{"formula": "VMoSe3Te", "sg": "P3m1", "xc": "rev-vdW-DF2", "heat of formation [eV atom⁻¹]": -0.58}
{"formula": "gamma-Si3N4", "sg": "Fd-3m", "xc": "PW91", "heat of formation [eV atom⁻¹]": -1.15, "observed": "formation enthalpy -776 kJ/mol (powder, oxide melt drop solution calorimetry)"}
{"formula": "IrAgCuAl9", "sg": "P4mm", "xc": "DFT-LDA", "heat of formation [eV atom⁻¹]": -0.15}
{"formula": "TiVCSn", "sg": "P3m1", "xc": "GGA-PBE", "heat of formation [eV atom⁻¹]": 0.09}
{"formula": "Ba2YBiO6", "sg": "P4/mmm", "xc": "MACE-MPA-0+D3(BJ) (machine-learned potential)", "heat of formation [eV atom⁻¹]": -2.61}
{"formula": "NiCu", "sg": "P4/nmm", "xc": "r2SCAN meta-GGA", "remark": "doubtful: it includes the strain energy of another functional's geometry", "heat of formation [eV atom⁻¹]": 0.04}
{"formula": "LiSbO2", "sg": "R-3m", "xc": "MACE-MPA-0 (machine-learned potential)", "heat of formation [eV atom⁻¹]": -1.40}
{"formula": "Sr2MgWO6 (strontium magnesium tungstate)", "sg": "I4/m", "xc": "r2SCAN meta-GGA", "heat of formation [eV atom⁻¹]": -3.02}
{"formula": "ZrPdNi2Si4", "sg": "Pm", "xc": "GGA-PBEsol", "heat of formation [eV atom⁻¹]": -0.55}
{"formula": "Fe7Pt4Ni3", "sg": "Pm", "xc": "GGA-PBEsol", "heat of formation [eV atom⁻¹]": -0.14}
{"formula": "Na2SnPbI6", "sg": "P4/m", "xc": "GGA-PBE", "heat of formation [eV atom⁻¹]": -0.87}
{"formula": "BaSrTi2O6 (BST 50/50)", "sg": "P4mm", "xc": "r2SCAN meta-GGA", "heat of formation [eV atom⁻¹]": -3.43}
{"formula": "Mn2Rh2SbBi3", "sg": "Pm", "xc": "MACE-MPA-0 (machine-learned potential)", "heat of formation [eV atom⁻¹]": -0.13}
{"formula": "PbGe3", "sg": "P6_3mc", "xc": "revPBE", "remark": "doubtful: it includes the strain energy of another functional's geometry", "heat of formation [eV atom⁻¹]": 0.22}
{"formula": "Pb2BiTaO6", "sg": "P4/mmm", "xc": "SCAN", "remark": "doubtful: it includes the strain energy of another functional's geometry", "heat of formation [eV atom⁻¹]": -1.61}
{"formula": "BP (boron monophosphide)", "sg": "P-6m2", "xc": "BLYP", "remark": "doubtful: it includes the strain energy of another functional's geometry", "heat of formation [eV atom⁻¹]": 1.08, "observed": "BP (cubic, F-43m): formation enthalpy -27.6 kcal/mol (298 K)"}
{"formula": "PbMgSeTe", "sg": "R3m", "xc": "GGA-PBEsol", "heat of formation [eV atom⁻¹]": -0.71}
{"formula": "Hg5SSe2Te2", "sg": "R3m", "xc": "GGA-PBE", "remark": "doubtful: it includes the strain energy of another functional's geometry", "heat of formation [eV atom⁻¹]": -0.13}
{"formula": "Bi4PO4I", "sg": "C2/m", "xc": "GGA-PBEsol", "heat of formation [eV atom⁻¹]": -0.89}
{"formula": "BiPTe2", "sg": "P3m1", "xc": "MACE-MPA-0+D3(BJ) (machine-learned potential)", "heat of formation [eV atom⁻¹]": 0.02}
{"formula": "Pb2ZrSnO6", "sg": "P4/mmm", "xc": "GGA-PBE", "remark": "doubtful: it includes the strain energy of another functional's geometry", "heat of formation [eV atom⁻¹]": -1.90}
{"formula": "PtCu2", "sg": "C2/m", "xc": "DFT-LDA", "remark": "doubtful: it includes the strain energy of another functional's geometry", "heat of formation [eV atom⁻¹]": -0.05}
{"formula": "TiMoCo6", "sg": "P4/mmm", "xc": "SevenNet-0 (machine-learned potential)", "heat of formation [eV atom⁻¹]": -0.17}
{"formula": "SrCaW2S6", "sg": "P4/mmm", "xc": "SevenNet-l3i5 (machine-learned potential)", "remark": "doubtful: it relaxed to a cell whose proportions differ from the given one's by over 8%", "heat of formation [eV atom⁻¹]": -0.76}
{"formula": "Sc7GaN8", "sg": "R-3m", "xc": "PET-OMat-S (machine-learned potential)", "heat of formation [eV atom⁻¹]": -1.72}
{"formula": "Eu3Ni6Au2", "sg": "Im-3m", "xc": "PBE+U", "heat of formation [eV atom⁻¹]": -0.17}
{"formula": "ZrGeO4 (zirconium orthogermanate)", "sg": "R-3m", "xc": "SCAN", "remark": "doubtful: it includes the strain energy of another functional's geometry", "heat of formation [eV atom⁻¹]": -2.57}
{"formula": "HfZrGe2O8", "sg": "Pmm2", "xc": "DFT-LDA", "remark": "doubtful: it includes the strain energy of another functional's geometry", "heat of formation [eV atom⁻¹]": -2.75}
{"formula": "LaYSc2O6", "sg": "R32", "xc": "SevenNet-l3i5+D3(BJ) (machine-learned potential)", "heat of formation [eV atom⁻¹]": -3.57}
{"formula": "ZrSiS", "sg": "P4/nmm", "xc": "DFT-LDA", "heat of formation [eV atom⁻¹]": -1.45}
{"formula": "CuPt-type Ga2AsSb", "xc": "PET-MAD-S 1.6 (machine-learned potential)", "heat of formation [eV atom⁻¹]": -0.31}
{"formula": "K3Cl2I", "sg": "P-6m2", "xc": "DFT-LDA", "remark": "doubtful: it includes the strain energy of another functional's geometry", "heat of formation [eV atom⁻¹]": -1.97}